First-principles data

Formula	Symmetry	Method	Volume [Å³ per atom]	expt.
AgMg	R-3m	PET-OMat-S (machine-learned potential)	19.1	AgMg (Pm-3m): volume 16.85 Å³/atom (diffraction)
LaOSbZn	P4/nmm	DFT-PBE	21.7	-